Simulation summary

tantalum phosphide (TaP) (I4_1md), (1 0 0)-oriented surface, film thickness 5.0 Å / HSE06 hybrid DFT / calculated energy gap 0.0 eV; vs expt.: bulk TaP (I41md): band gap = 0 eV (metallic, no gap)
hafnium niobium tungsten carbide (HfNb2WC4) (Cm) / r2SCAN+SOC (remark: doubtful: it includes the strain energy of another functional's geometry) / enthalpy of formation -0.6 eV/atom